DFT results

We ran PET-OMat-S (machine-learned potential) on IrP2PdZr4 (Pm) (remark: without LO-TO splitting) and found that its top optical phonon is 310 cm⁻¹. When Mg3PtPd8 (R-3m) is calculated with PET-OMAD-S (machine-learned potential) (remark: without LO-TO splitting), the top optical phonon is 323 cm⁻¹. When Ti2MnF9 (P-3m1) is calculated with CHGNet 0.3.0 (machine-learned potential) (remark: without LO-TO splitting), the top optical phonon is 605 cm⁻¹. We ran PBEsol on GaPdS8W4 (F-43m) (remark: without LO-TO splitting) and found that its top optical phonon is 601 cm⁻¹. When BaBi2Sc2Se7 (R32) is calculated with SevenNet-l3i5 (machine-learned potential) (remark: without LO-TO splitting), the top optical phonon is 305 cm⁻¹. We ran PET-MAD-S 1.6 (machine-learned potential) on HgMg2Te5Zn2 (I-4m2) (remark: without LO-TO splitting) and found that its top optical phonon is 303 cm⁻¹. We ran MACE-MPA-0 (machine-learned potential) on Ba3O6SrZn2 (C2) (remark: without LO-TO splitting) and found that its top optical phonon is 494 cm⁻¹. We ran revPBE0 on Li2O4U (Cmmm) (remark: doubtful: it relaxed to a cell whose proportions differ from the given one's by over 8%; without LO-TO splitting) and found that its top optical phonon is 782 cm⁻¹. We ran SevenNet-0 (machine-learned potential) on BaO4Ru (I4_1/a) (remark: not the ground state; without LO-TO splitting) and found that its top optical phonon is 782 cm⁻¹. When CdPt2Al (P4/mmm) is calculated with SevenNet-l3i5 (machine-learned potential) (remark: without LO-TO splitting), the top optical phonon is 341 cm⁻¹. We ran PBEsol on HfZr2In (P4/mmm) (remark: without LO-TO splitting) and found that its top optical phonon is 189 cm⁻¹. When InPSi (R3m) is calculated with PBEsol (remark: without LO-TO splitting), the top optical phonon is 461 cm⁻¹. When AsB2In4N4P (Cm) is calculated with PBEsol (remark: without LO-TO splitting), the top optical phonon is 917 cm⁻¹. We ran PET-OMat-S (machine-learned potential) on NiAu2CuSn2 (Immm) (remark: without LO-TO splitting) and found that its top optical phonon is 178 cm⁻¹. When Co5Ni2 (C2/m) is calculated with SevenNet-0 (machine-learned potential) (remark: without LO-TO splitting), the top optical phonon is 256 cm⁻¹. We ran rVV10 on Pt4Se8TaTe2 (P3m1) (remark: without LO-TO splitting) and found that its top optical phonon is 212 cm⁻¹. We ran PET-OMat-S (machine-learned potential) on B2Ir (Pmmn) (remark: without LO-TO splitting) and found that its top optical phonon is 730 cm⁻¹. Measurements on Cs2F6Ge (Fm-3m) find a highest zone-centre phonon of 614 cm⁻¹ (powder, Raman). We ran PBEsol on Cs2F6Ge (Fm-3m) (remark: without LO-TO splitting) and found that its top optical phonon is 573 cm⁻¹. When Mo5Nb3 (Imm2) is calculated with PBEsol (remark: without LO-TO splitting), the top optical phonon is 265 cm⁻¹. When Cu8Sn3 (C2/m) is calculated with SevenNet-0 (machine-learned potential) (remark: without LO-TO splitting), the top optical phonon is 192 cm⁻¹. We ran rVV10 on C2H6Br5SeTa (Cmc2_1) (at 2 GPa) (remark: without LO-TO splitting) and found that its top optical phonon is 3103 cm⁻¹. When CuIn3S2Sb2 (P-4m2) is calculated with PET-OMAD-S (machine-learned potential) (remark: without LO-TO splitting), the top optical phonon is 265 cm⁻¹. When ScGa3C3 (P63/mmc) is calculated with r2SCAN (remark: without LO-TO splitting), the top optical phonon is 700 cm⁻¹. When Ag4IrNiAl6 (P4mm) is calculated with SevenNet-l3i5 (machine-learned potential) (remark: without LO-TO splitting), the top optical phonon is 378 cm⁻¹. We ran PET-OMat-S (machine-learned potential) on C3Si4Sn3 (R3m) (remark: without LO-TO splitting) and found that its top optical phonon is 815 cm⁻¹. When C4H12F4O2Se2Sn2 (P-1) (at 1 GPa) is calculated with rVV10 (remark: without LO-TO splitting), the top optical phonon is 3094 cm⁻¹. When AgBr6Fr2 (Fm-3m) is calculated with PET-MAD-S 1.6 (machine-learned potential) (remark: without LO-TO splitting), the top optical phonon is 194 cm⁻¹. When ZrW3O8 (Cm) is calculated with MACE-MPA-0 (machine-learned potential) (remark: doubtful: it relaxed to a cell whose proportions differ from the given one's by over 8%; without LO-TO splitting), the top optical phonon is 730 cm⁻¹. We ran r2SCAN+D3(BJ) on C36H22Br3N10 (P-1) (remark: without LO-TO splitting) and found that its top optical phonon is 3212 cm⁻¹. When O3SiZn (Ibam) (+2% uniaxial strain along [001]) is calculated with r2SCAN (remark: without LO-TO splitting), the top optical phonon is 1092 cm⁻¹. We ran PBEsol on Cs2La2Se3Te (P3m1) (remark: without LO-TO splitting) and found that its top optical phonon is 177 cm⁻¹. We ran SevenNet-0 (machine-learned potential) on As2CrGa2 (Ibam) (remark: without LO-TO splitting) and found that its top optical phonon is 216 cm⁻¹.